DFT results

* CuSbF2Br2 in Pmn21, No. 31: PBE+D3(BJ) D_calc 5.298 g/cc, mean nearest-neighbour distance 2.227 Å, unit cell dimension a 3.849 Å, cell parameter along the b axis 6.647 Å, unit cell dimension c 9.385 Å, mean radius of the first coordination shell around the bromine site 2.430 Å
* calomel (HgCl), biaxial ε∥ = -1%, (100) plane: rev-vdW-DF2 me* 0.51 m_e
* GeSb2SeTe3 in R3m: DFT-PBEsol unit cell dimension a 4.182 Å, unit cell dimension c 38.42 Å, D_calc 6.660 g/cc, mean nearest-neighbour distance 2.918 Å, shortest center-to-vertex distance in the Sb coordination polyhedron 2.837 Å, d_max from Sb to its first coordination shell 3.115 Å
* ordered Mg0.2Zn0.8O in R3m, No. 160: PBEsol+D3(BJ) hole conductivity effective mass (directional harmonic mean) 0.538 m_e
* Si in C2/m, +3.6% uniaxial strain along [100], other dimensions held: DFT-PBE hole conductivity effective mass (directional harmonic mean) 0.247 m_e, energy relative to the unstrained structure 11.55 meV per atom, axial stress under uniaxial loading (tensile positive) 4.770 GPa; vs measured: unstrained Si (phase not stated): hole mass = 0.16 m_e (lowest hole mass)
* Ca2In2O5 in C2/c, No. 15: SevenNet-l3i5 (machine-learned potential) shear modulus (VRH average) 44.23 GPa, VRH Young's modulus 115.8 GPa, energy relative to the Ima2 phase 86.04 meV per atom, Poisson's ratio (Hill) 0.309, polycrystalline P-wave velocity 5.624 km/s, transverse wave speed cT in a polycrystalline solid 2.955 km/s
* ordered Hf0.125Ti0.875Si in Pm, No. 6: PET-OMat-S (machine-learned potential) shear modulus (VRH average) 91.88 GPa, VRH Young's modulus 227.7 GPa, Poisson's ratio (Hill) 0.239, polycrystalline P-wave velocity 7.303 km/s, transverse wave speed cT in a polycrystalline solid 4.277 km/s, Debye temperature derived from elastic moduli 569.3 K
* Pb2ZrTiO6 in I4/m, +1.6% biaxial strain in the (001) plane, other dimensions held: PET-OMat-S (machine-learned potential) energy relative to the unstrained structure 7.219 meV per atom, ⟨σ∥⟩ (tension positive) 5.175 GPa
* Li4Cu2GeSb in P-4m2, No. 115, biaxially strained by +3.6% in the (100) plane, cell otherwise fixed: DFT-PBEsol D(E) averaged from about 0.2 eV below to about 0.2 eV above EF 0.215 states/eV per atom
* ZrHf3N4 in Cmmm: PET-OMat-S (machine-learned potential) incompressibility 250 GPa
* ordered Sn0.25Si0.75C in P-43m, No. 215: DFT-PBEsol unit cell dimension a 4.523 Å, D_calc 4.505 g/cc, mean nearest-neighbour distance 1.939 Å, shortest center-to-vertex distance in the Si coordination polyhedron 1.915 Å, d_max from Si to its first coordination shell 1.915 Å
* Pb5Ge11 in P3m1: PET-OMat-S (machine-learned potential) shear modulus (VRH average) 21.48 GPa, VRH Young's modulus 55.07 GPa, elastic modulus C11 70.72 GPa, elastic modulus C12 30.47 GPa, elastic modulus C13 22.94 GPa, elastic modulus C33 84.36 GPa
* GeGa3SbS7 in P3m1, No. 156: rVV10 atomic volume 21 Å³ per atom
* Ni3Ag2Cu7 in P-4m2: DFT-PBEsol atomic volume 12 Å³ per atom
* WS2, freestanding sheet, under an in-plane biaxial strain of +1.5%: DFT-HSE06 calculated lowest direct bandgap 2.232 eV
* In6P5Sb in Cm, No. 8: PET-OMAD-S (machine-learned potential) ΔEf -0.2 eV per atom
* MnZn in Pm-3m: DFT-PBE (remark: not the ground state) atomic volume 13 Å³ per atom; vs measured: volume = 14.47 Å³/atom (diffraction)
* ordered AlAs0.5P0.5 in R3m, No. 160, biaxially strained by +1.5% in the (11-20) plane, cell otherwise fixed: AM05 calculated band gap Eg 1.2 eV
* Ge3P4 in P31c, No. 159: MACE-MPA-0 (machine-learned potential) atomic volume 22 Å³ per atom
* ordered Ta0.5Nb0.5P in Pmm2, No. 25, uniaxial [100] strain of +1%, laterally clamped: DFT (LDA) D(E) averaged from about 0.2 eV below to about 0.2 eV above EF 0.194 states/eV per atom, energy relative to the unstrained structure 1.388 meV per atom, axial stress under uniaxial loading (tensile positive) 2.985 GPa
* Li2SnN2 in P-3m1: GW (G0W0@PBEsol) calculated lowest direct bandgap 3.219 eV
* cubic K2SnBr6 in Fm-3m, No. 225, biaxial ε∥ = +1.6%, (001) plane: DFT-PBEsol (remark: doubtful) hole conductivity effective mass (directional harmonic mean) 1.030 m_e
* RbVF3 in Pm-3m: PBE+rVV10L atomic volume 15 Å³ per atom; vs measured: volume = 14.63 Å³/atom (diffraction)
* GaB3N3As in Cm, No. 8: DFT (LDA) atomic volume 12 Å³ per atom
* Hf2ZrS4Se2, freestanding sheet: DFT-PBE CBM depth below vacuum 5.1 eV
* CuIn5S4Se4 in Cmm2, No. 35: DFT-PBE ΔEf -0.5 eV per atom
* ZrI2, freestanding sheet: DFT-PBEsol CBM depth below vacuum 3.7 eV
* Co2Ni3Si10 in Immm: PET-OMat-S (machine-learned potential) ΔEf -0.4 eV per atom
* LaLuAl2O6 in I-42m, No. 121: DFT-PBEsol unit cell dimension a 5.243 Å, unit cell dimension c 7.520 Å, D_calc 7.453 g/cc, mean nearest-neighbour distance 1.987 Å
* CsH2SbO4 in P21, No. 4, biaxial ε∥ = -2.25%, (001) plane: revPBE calculated band gap Eg 2.7 eV
* HfSi2N4 in Cc, No. 9, uniaxial strain ε = -3.6% along [100]: PBE0@PBE calculated lowest direct bandgap 3.971 eV
* BiScO3 in R3c, No. 161: DFT-PBEsol atomic volume 13 Å³ per atom; vs measured: BiScO3 (C2): volume = 13.73 Å³/atom (diffraction)